First-principles data

[DFT-r2SCAN] Ba3GeI2 (C2/m): density ρ = 4.56 g/cc, E_hull (compound itself excluded from the hull) = -38 meV atom⁻¹, cohesive energy = 3.53 eV per atom
[r2SCAN+rVV10] trigonal Rb6Sn2O3Br4 (P-3m1): formation energy = -1.80 eV per atom
[r2SCAN+rVV10] LaBi2O4I (P4/mmm): atomic volume = 19.3 Å3/atom [measured: volume = 19.32 Å³/atom (diffraction)]
[DFT-r2SCAN] GdCu8Mg3VSi3Te4Se12 (Pm) (remark: the magnetic order is undecided): magnetization M = 0.28 μ_B/atom
[DFT-r2SCAN] triclinic Ca15Ge8SiO32 (P1): E_hull (compound itself excluded from the hull) = 30 meV atom⁻¹
[G₀W₀@r2SCAN (with r2SCAN's spin-orbit coupling added)] orthorhombic CsLiO (Pnma): computed direct bandgap Eg,dir (G0W0 with SOC) = 4.68 eV, computed ΔEg (direct minus fundamental, SOC-corrected G0W0) = 0.26 eV
[DFT-r2SCAN] monoclinic Mn9Al (P2_1): bulk modulus B = 73 GPa
[DFT-r2SCAN] (100) orthorhombic HfSn4O10 surface (Cmmm): E_surf = 1.28 J/m2
[DFT-HSE06] orthorhombic Na2TeO4 (Pbam): computed smallest direct band-gap energy Eg,dir = 3.57 eV, density ρ = 4.49 g/cc, E_hull (compound itself excluded from the hull) = 23 meV atom⁻¹ [measured: Na2TeO4 (orthorhombic, Pbcn): density = 4.28 g/cm³ (measured density)]
[G0W0 with spin-orbit coupling] tetragonal SrZnAsH (P4/nmm): computed bandgap = 1.56 eV
[r2SCAN+rVV10] AuScSe2 (R-3m): bulk modulus B = 61 GPa
[r2SCAN+rVV10] Cd2ZnTe3 (Cc), (33-1) surface: E_surf = 0.39 J/m2
[r2SCAN+rVV10] PbS (P4/mnc): formation energy = -0.60 eV per atom [measured: PbS (Fm-3m): formation enthalpy = -100.4 kJ/mol (298 K)]
[DFT-HSE06] orthorhombic Ru3GaAs2 (P2_12_12_1): computed bandgap = 0.00 eV
[DFT-r2SCAN] Mg4Si7O18 (Cccm): formation energy = -2.98 eV per atom
[DFT-r2SCAN] monoclinic MgV2N3 (Cm): atomic volume = 9.0 Å3/atom
[the study of adsorption in HSE06+D4 (starting from r2SCAN's structures)] cuprostibite (Cu2Sb), (001) facet: H* adsorption energy ΔE_ads (hybrid DFT, HSE06+D4) = 0.53 eV, ΔE_ads(CO) at the HSE06-D4 level = -0.67 eV, E_ads(H) − E_ads(CO) (HSE06+D4) = 1.19 eV
[HSE06, as a correction to r2SCAN+rVV10] (001) monoclinic DyTiO3Cl surface (C2/m) (remark: 4f levels left out): HSE06 ionisation potential (IP) = 8.47 eV
[r2SCAN+rVV10] orthorhombic Th3Tl5 (Cmcm): formation energy = -0.28 eV per atom
[HSE06+D3] AsSBr (P21/c): atomic volume = 24.8 Å3/atom
[DFT-r2SCAN] rhombohedral Hf21TlGe2C14Sb12 (R-3): formation energy = -0.78 eV per atom
[a fit to the RPA's screening (on r2SCAN's bands)] monoclinic Mg3Be4Te7 (P2_1): range-separation parameter μ = 1.16 Å⁻¹
[DFT-r2SCAN] orthorhombic Zr3Si4Se (Pmmn): formation energy = -0.93 eV per atom
[r2SCAN+rVV10] (310) tetragonal Na4RhH5 surface (I4/m): E_surf = 0.21 J/m2